Within rVV10, neutral Cu_i in SSe7Ta2W2 (Pm, #6) (24-atom cell, chemical potentials of the pure elements) is found to have a defect formation energy of 0.07 eV.
GeInLa4 (P21/m, #11) was studied in hybrid DFT (HSE06), where its density of electronic states g(E) within roughly 0.4 eV on either side of the Fermi level equals 0.822 states/eV per atom.
I_Te (6-fold site) in Sb8Te3 (C2/m, #12) (1 in every 9 substituted) was studied in OFR2 (remark: doubtful: it includes the strain energy of another functional's geometry), where its substitution energy E_sub equals 0.15 eV.
Pb_Ag in AgY4 (I4/m, #87) (1 in every 5 substituted) was studied in MACE-MPA-0 (machine-learned potential), where its substitution energy E_sub equals -0.38 eV.
The (110) surface of RhAu2Zn3 (P4/mmm) (6.4 Å film) was studied in GAM (remark: doubtful: it includes the strain energy of another functional's geometry), where its surface energy γ equals 1.02 J/m2.
the Cr4N(010) surface (Fdd2, #43) (film thickness 9.2 Å) was studied in DFT (PBEsol), where its mean nearest-neighbor separation equals 1.892 Å, its height difference between the highest and lowest nuclei in the film equals 8.008 Å and its minimum interatomic distance equals 1.827 Å.
Measurements on AlCo2Mn (Fm-3m) find a = 5.749 Å. Within DFT (PBEsol), L21 AlCo2Mn is found to have a length of lattice vector a of 5.625 Å, a density of 7.457 g cm⁻³, a mean nearest-neighbor separation of 2.436 Å and a minimum interatomic distance of 2.436 Å.
C5MoTa2Zr2 (Imm2, #44) was studied in rev-vdW-DF2, where its density of electronic states g(E) within roughly 0.4 eV on either side of the Fermi level equals 0.348 states/eV per atom.
Within DFT (PBEsol), the Pd2Te3(10-11) surface (R-3c, #167) (film thickness 8.6 Å) is found to have a density of electronic states g(E) within roughly 0.2 eV on either side of the Fermi level of 0.557 states/eV per atom.
Ru2Ni2Cu (P-3m1) was studied in hybrid DFT (HSE06), where its calculated band gap equals 0.00 eV.
Within DFT (PBEsol), the (10-10) surface of MgSn5 (P-62m) (19.7 Å film) is found to have a mean nearest-neighbor separation of 3.115 Å, a height difference between the highest and lowest nuclei in the film of 17.54 Å and a minimum interatomic distance of 3.062 Å.
Within HSEsol, the ordered Sb2Se1.5Te1.5(001) surface (Immm, #71) (film thickness 10.8 Å) (remark: doubtful) is found to have a density of electronic states g(E) within roughly 0.2 eV on either side of the Fermi level of 0.303 states/eV per atom.
Within DFT-LDA, Fe_Ni in Ni2Si2Zr (I4/mmm, #139) (1 in every 10 substituted) (remark: doubtful: it includes the strain energy of another functional's geometry) is found to have a substitution energy E_sub of 0.51 eV.
Within DFT (r2SCAN), neutral V_Cd (site 2 of 2) in Cd2Mg2O7Zn3 (R3m, #160) (42-atom host supercell) is found to have an average displacement of first-nearest-neighbor atoms away from the defect site of 0.046 Å and a greatest distance moved by any host atom of 0.123 Å.
Within hybrid DFT (HSE06), a neutral Mg vacancy (site 3 of 3) in SrMg6Ga2 (P4/mmm) (36-atom cell, from the pure elements) (remark: doubtful: it includes the strain energy of another functional's geometry) is found to have a defect formation energy of 1.28 eV.
Within DFT (r2SCAN), the FeTa5(110) surface (P4/mmm, #123) (film thickness 6.7 Å) is found to have a total magnetic moment per atom of 0.13 μ_B/atom.
Within rMS-RPBEl, the (110) surface of Y3ScIn4 (P4/mmm) (12.9 Å film) is found to have a density of electronic states g(E) within roughly 0.2 eV on either side of the Fermi level of 0.752 states/eV per atom.
Within DFT (r2SCAN), the BiBrSr4Te2(100) surface (I4/mmm, #139) (film thickness 6.6 Å) is found to have an electron affinity of 2.23 eV.
Ta_Zr (site 2 of 3) in ordered Hf0.625Zr0.375C (P3m1, #156) (1 in every 9 substituted) was studied in DFT (PBEsol) (remark: doubtful), where its density of electronic states g(E) within roughly 0.4 eV on either side of the Fermi level equals 0.210 states/eV per atom.
Within HISS, the CLa3Sb(10-10) surface (P63/mmc, #194) (film thickness 18.1 Å) is found to have a density of electronic states g(E) within roughly 0.2 eV on either side of the Fermi level of 0.833 states/eV per atom.
The (100) surface of Mg2CdZnO4 (I-42m) (9.4 Å film) was studied in vdW-DF2 (remark: doubtful: it includes the strain energy of another functional's geometry), where its surface energy γ equals 2.26 J/m2.
Neutral Sc_i in Mg2NSc6 (Fm-3m, #225) (36-atom cell, chemical potentials of the pure elements) was studied in DFT-LDA (remark: doubtful: it includes the strain energy of another functional's geometry), where its defect formation energy equals 2.65 eV.
Rb2VF2Cl4 (C2/m) was studied in HSEsol, where its calculated band gap equals 3.08 eV.
Within r²SCAN+rVV10, N substituting for O (next to 2 Ni and 1 Te) in NiTeO4 (P21/c) (1 in 24) is found to have a net μ_spin per cell of 1 μB and a largest atomic spin magnetic moment of 1.705 μB.